PBEsol+D3 run on InGa3P2Sb2 in Cmm2, -1.5% uniaxial strain along [100] finished: calculated band gap = 0.0 eV
HSE06 run on UGeSe in I4/mmm, +1.5% uniaxial strain along [001], other dimensions held finished: calculated band gap = 0.0 eV
DSH run on AsS in C2/c, at 6 GPa finished: calculated band gap = 1.7 eV [observed: AsS (α-realgar, P21/c) at ambient pressure: band gap 2.4 eV]
HSE06 run on Au₄In₃Sn₃Sb₂ in R3m, +1% biaxial strain parallel to (0001), zero out-of-plane strain finished: calculated band gap = 0.0 eV
PBEsol+DMFT run on Co₄Ni₃Cu in P2/m, +1% uniaxial strain parallel to [010] finished: calculated band gap = 0.0 eV
HSEsol run on C₁₀H₂F₄O₂Se in P-1 finished: calculated band gap = 4.0 eV
HSE06 run on K2CeF6 in P-62m finished: calculated band gap = 4.4 eV
r2SCAN run on HfTiNbSn in P4mm, +1.6% biaxial strain parallel to (001), zero out-of-plane strain finished: calculated band gap = 0.0 eV
HSE06 run on CaCoS₂O₈ in C2/m, parallel spin configuration finished: calculated band gap = 5.0 eV
optB88-vdW run on La2Ir3CuGa4 in P-4m2, +2% biaxial strain in the (110) plane finished: calculated band gap = 0.0 eV
LDA run on Tl₂ZnSnSe₄ in I-42m (remark: doubtful: the gap is so narrow that the bands may be crossed or inverted) finished: calculated band gap = 0.0 eV
rMS-RPBEl run on Ba₂Se₃ in P-1 finished: calculated band gap = 1.6 eV
SCAN0 run on HfS₃ in P2₁/m, -3% uniaxial strain parallel to [100] finished: calculated band gap = 2.8 eV [observed: unstrained HfS3 (monoclinic P2_1/m, P21/m): band gap 2.45 eV (single crystal, UV-VIS absorption)]
WC run on half-Heusler TiPtGe in F-43m, +3.6% shear strain between [001] and [110] finished: calculated band gap = 0.7 eV
SCAN run on ordered Mg₀.₅Hg₀.₅S in P3m1, at a pressure of 2 GPa finished: calculated band gap = 1.1 eV
N12 run on HfZrV₂N₄ in R3m finished: calculated band gap = 0.0 eV
vdW-DF2 run on ZnMoO4 in I41/a finished: calculated band gap = 1.6 eV [observed: ZnMoO4 (wolframite, P2/c): band gap 3.22 eV]
PBEsol+DMFT run on MoSe₂ in C2/m finished: calculated band gap = 0.0 eV [observed: MoSe2 (P63/mmc): band gap 1.09 eV]
HSE12s run on MnP-type ZrTe, at a pressure of 1 GPa finished: calculated band gap = 0.0 eV
MS0 run on BaAg2AlSe4 in I-42m finished: calculated band gap = 0.0 eV
HSEsol run on In₅P₂As₂Sb in R3m finished: calculated band gap = 0.0 eV
HSE06 run on Ca3Hg2As4 in C2/m, on the lattice of Ca3Zn2As4 finished: calculated band gap = 0.0 eV
HSE06 run on Pd₆MnNiS₈ in P2/m, +1% axial strain along [100] at fixed cross-section finished: calculated band gap = 0.0 eV
PBEsol run on SnSi₅C₆ in R3, -2% uniaxial strain parallel to [0001] finished: calculated band gap = 2.3 eV